OFR2 gives face-centered cubic Pb a P-wave velocity of 2.39 km s⁻¹, a speed of sound (shear) of 1.01 km s⁻¹ and a θD of 108 K. As measured, it has a longitudinal speed of sound of 2.16 km/s (polycrystal, 295 K), a transverse speed of sound of 690 m/s (298 K, rolled) and a Debye temperature of 88 K (fcc, 298 K). r2SCAN-L predicts that Na2ZnGe2S6 in Cc has a formation energy per atom of -0.82 eV per atom.